DFT results

When O10SbTa2V (Pm) is calculated with LDA, the mean atomic volume is 11.5 Å³ per atom. We ran PBEsol on potassium lutetium sulfide (R-3m) (at p = 0.5 GPa) and found that its lowest q = 0 optical phonon frequency ν_opt (minus sign if imaginary) is 104.5 1/cm. When cubic perovskite sodium tantalate is calculated with GW (G0W0 from PBE), the calculated E_g (direct) is 4.240 eV. When NaTaO3 (orthorhombic, Pnma) is measured, the band gap is 4.1 eV (direct). When a 2D slab of S6Sn2Zr is calculated with PBE, the E_vac − E_VBM is 6.88 eV. When O4TiV (P-421m) (+1% isotropic strain within the (001) plane) is calculated with PBEsol, the relative change in the (001) interplanar spacing is -0.680 %. When AsClCu2 (P3m1) is calculated with PBEsol, the mean atomic volume is 16.6 Å³ per atom. When MgO4Sn3 (P4mm) is calculated with PBE+D3(BJ), the hole conductivity effective mass (directional harmonic mean) is 1.110 m_e. We ran GFN1-xTB (tight binding) on θ-dinickel silicide (at p = 15 GPa) and found that its mean atomic volume is 11.0 Å³ per atom. Experimentally, Ni2Si (P63/mmc) at ambient pressure has a volume of 10.51 Å³/atom (diffraction). We ran PBEsol+SOC on KIn2CP (P4mm) (-0.75% biaxial strain in the (110) plane) (remark: doubtful) and found that its average DOS within approximately ±0.2 eV of the Fermi level is 0.167 states/eV per atom. When TiSi (Cmmm) (-1.5% biaxial strain in the (001) plane) is calculated with PET-OMAD-S (machine-learned potential) (remark: without LO-TO splitting), the highest phonon wavenumber at q = 0 (without LO–TO splitting) is 370 1/cm. We ran PBEsol on PdNi3GeSi3 (Pm) and found that its average DOS within approximately ±0.2 eV of the Fermi level is 0.292 states/eV per atom. We ran PBE on As3H2NaO9 (P-1) and found that its calculated electronic band gap is 3.12 eV. We ran PBE on ordered Zr0.25Ti0.75Si (Pm) and found that its lattice parameter a is 5.100 angstrom, its length of lattice vector b is 3.689 angstrom, its unit cell dimension c is 6.673 angstrom, its density is 4.592 g/cm^3, its mean NN distance is 2.520 angstrom and its angle between the a and c axes of the conventional cell is 90.59 °. When LiAu (P2/m) is calculated with PET-MAD-S 1.6 (machine-learned potential), the formation enthalpy is -0.48 eV per atom. We ran PBE+D3(BJ) on MoSeTe (R3m) (+2.4% isotropic strain within the (0001) plane) and found that its energy relative to the unstrained structure is 13.07 meV/atom and its direction-averaged in-plane stress σ_ip (positive for tension) is 4.040 GPa. We ran PBEsol+D3 on RbMg2AsSe (I-4m2) (-1.5% biaxial strain in the (001) plane, other dimensions held) and found that its energy relative to the unstrained structure is 3.670 meV/atom and its direction-averaged in-plane stress σ_ip (positive for tension) is -1.317 GPa. We ran PBEsol on ordered TiSi0.5Ge1.5 (C2) (uniaxial [001] strain of +1%, laterally clamped) and found that its average DOS within approximately ±0.2 eV of the Fermi level is 0.375 states/eV per atom. We ran PET-MAD-S 1.6 (machine-learned potential) on GaAl3N4 (P1) (Cm order with 42% unlike pairs) and found that its mean atomic volume is 10.7 Å³ per atom. We ran GFN1-xTB (tight binding) on titanium dioxide (Fd-3m) (+1.5% isotropic strain within the (001) plane) and found that its mean atomic volume is 21.4 Å³ per atom. As measured, unstrained TiO2 (P42/mnm) has a volume of 10.38 Å³/atom (diffraction). When BiGa2Se4 (P4/nnc) is calculated with SevenNet-l3i5 (machine-learned potential), the formation enthalpy is -0.54 eV per atom. When C2SiTa (P3m1) (ordered, space group P3m1, 25% unlike pairs) is calculated with PET-OMAD-S (machine-learned potential), the mean atomic volume is 12.2 Å³ per atom. We ran PET-OMat-S (machine-learned potential) on FeGeMo (P-62m) (remark: not the ground state; without LO-TO splitting) and found that its highest phonon wavenumber at q = 0 (without LO–TO splitting) is 325 1/cm. When CNNbTa (P3m1) (-1.2% isotropic strain within the (10-10) plane) is calculated with PET-MAD-S 1.6 (machine-learned potential) (remark: without LO-TO splitting), the highest phonon wavenumber at q = 0 (without LO–TO splitting) is 712 1/cm. We ran PBEsol on ordered Na0.8Li0.2F (R-3m) and found that its mean atomic volume is 11.6 Å³ per atom. We ran PBEsol on B-phase vanadium dioxide ([100] axis strained uniaxially by -3%) and found that its mean atomic volume is 11.0 Å³ per atom. Measurements on unstrained VO2 (C2/m) find a volume of 11.42 Å³/atom (diffraction). We ran Stillinger-Weber (force field) on Cd2ZnTe3 (Imm2) and found that its mean atomic volume is 32.0 Å³ per atom. We ran PBEsol on Y2ScAlO6 (P4/mmm) and found that its formation enthalpy is -3.25 eV per atom. When Mo5N6W (C2/m) (+3% [100]/[010] shear strain) is calculated with PET-OMat-S (machine-learned potential), the energy relative to the unstrained structure is 7.488 meV/atom and the tangential stress is 7.842 GPa. When ordered Ge0.5Si0.5O2 (F-43m) is calculated with rigid-ion Morse (force field), the mean atomic volume is 18.9 Å³ per atom. We ran r2SCAN+rVV10 on BaLiP (P-62m) (remark: doubtful: it includes the strain energy of another functional's geometry) and found that its formation enthalpy is -1.00 eV per atom. When AgBiEu (P63/mmc) (+3% equibiaxial strain in (0001), other strain components zero) is calculated with PBEsol, the highest spin moment of any atom is 6.605 μB, the energy relative to the unstrained structure is 20.97 meV/atom and the direction-averaged in-plane stress σ_ip (positive for tension) is 4.123 GPa. When MnO6Sr3V (R-3c) is calculated with PBE+U, the formation enthalpy is -2.83 eV per atom.